{"compound": "NiMnFe3VO8", "space_group": "P-1", "method": "r2SCAN+U", "cell volume per atom [Å^3/atom]": 10.6}
{"compound": "Ti2BeAl4Si", "space_group": "P4/mmm", "method": "r²SCAN", "cell volume per atom [Å^3/atom]": 14.6}
{"compound": "RhRuO4", "space_group": "Cmmm", "method": "r²SCAN", "cell volume per atom [Å^3/atom]": 10.4}
{"compound": "cubic perovskite AgNiF3", "space_group": "Pm-3m", "method": "r2SCAN+rVV10", "cell volume per atom [Å^3/atom]": 12.0}
{"compound": "Mn2FeMoO6", "space_group": "R3", "method": "r²SCAN", "cell volume per atom [Å^3/atom]": 10.8}
{"compound": "Lu3BiPd2N3", "space_group": "P4/mmm", "method": "GGA-PBE", "cell volume per atom [Å^3/atom]": 15.5}
{"compound": "KNa2Sb", "space_group": "Fm-3m", "method": "GGA-PBE", "cell volume per atom [Å^3/atom]": 29.6}
{"compound": "CsTiCl4", "space_group": "P4/mbm", "method": "r2SCAN+U+rVV10", "cell volume per atom [Å^3/atom]": 29.2}
{"compound": "Lu2MgZr4O12", "space_group": "P1", "method": "r²SCAN", "cell volume per atom [Å^3/atom]": 12.2}
{"compound": "Th3Zr2Pt5Sn5", "space_group": "R3m", "method": "r²SCAN", "cell volume per atom [Å^3/atom]": 24.4}
{"compound": "SmPd5Si", "space_group": "P4/mmm", "method": "GGA-PBE", "cell volume per atom [Å^3/atom]": 17.0}
{"compound": "Y3O3ICl2", "space_group": "C2/m", "method": "r2SCAN+rVV10", "cell volume per atom [Å^3/atom]": 20.9}
{"compound": "Ba3CuNbN4", "space_group": "P4/nmm", "system": "nonmagnetic calculation", "method": "r²SCAN", "cell volume per atom [Å^3/atom]": 19.6}
{"compound": "chalcopyrite LiGaTe2", "space_group": "I-42d", "method": "r2SCAN+rVV10", "cell volume per atom [Å^3/atom]": 29.5}
{"compound": "Cs2TlSb3", "space_group": "R3m", "method": "GGA-PBEsol", "cell volume per atom [Å^3/atom]": 37.9}
{"compound": "Al3SbSe4", "space_group": "Pnma", "method": "r2SCAN+rVV10", "cell volume per atom [Å^3/atom]": 25.8}
{"compound": "Ba2Pb", "space_group": "Pnma", "method": "r2SCAN+rVV10", "cell volume per atom [Å^3/atom]": 44.0}
{"compound": "CrB3S6", "space_group": "R-3", "method": "r²SCAN", "cell volume per atom [Å^3/atom]": 20.2}
{"compound": "Ag2ZrS3", "space_group": "C2/m", "method": "HSEsol", "cell volume per atom [Å^3/atom]": 19.4}
{"compound": "KRuO3", "space_group": "R-3m", "method": "r²SCAN", "cell volume per atom [Å^3/atom]": 13.6}
{"compound": "BaAgSn", "space_group": "P-6m2", "method": "r²SCAN", "cell volume per atom [Å^3/atom]": 31.0}
{"compound": "ordered Sr0.75Ca0.25VO3", "space_group": "I4/mmm", "method": "r²SCAN", "cell volume per atom [Å^3/atom]": 11.2}
{"compound": "NaFe2F6", "space_group": "P2", "method": "r2SCAN+U", "cell volume per atom [Å^3/atom]": 12.4}
{"compound": "Zr2Pd3GaSb", "space_group": "R3m", "method": "r²SCAN", "cell volume per atom [Å^3/atom]": 18.8}
{"compound": "K2CuPdCl6", "space_group": "P2_1/m", "method": "r2SCAN+rVV10", "cell volume per atom [Å^3/atom]": 29.7}
{"compound": "V5Sn2Si", "space_group": "I4/mcm", "method": "r²SCAN", "cell volume per atom [Å^3/atom]": 15.9}
{"compound": "A15 V3Au", "method": "GGA-PBEsol", "cell volume per atom [Å^3/atom]": 13.9, "expt.": "V3Au (Pm-3m): volume = 15.57 Å³/atom (diffraction)"}
{"compound": "γ-manganese(III) oxide hydroxide", "space_group": "P2_1/c", "method": "r2SCAN+rVV10", "cell volume per atom [Å^3/atom]": 8.3, "expt.": "volume = 8.45 Å³/atom (diffraction)"}
{"compound": "Tl2Cd3(CN2)4", "space_group": "C2/m", "method": "r2SCAN+rVV10", "cell volume per atom [Å^3/atom]": 15.0}
{"compound": "Cs2NaSbBr6", "space_group": "Fm-3m", "method": "HSEsol", "cell volume per atom [Å^3/atom]": 35.7}
{"compound": "RhSbO4", "space_group": "I41md", "method": "r2SCANh", "cell volume per atom [Å^3/atom]": 11.0}
{"compound": "NaScSi2O6", "space_group": "C2/c", "method": "GGA-PBE", "cell volume per atom [Å^3/atom]": 11.8, "expt.": "volume = 11.38 Å³/atom (298 K, diffraction)"}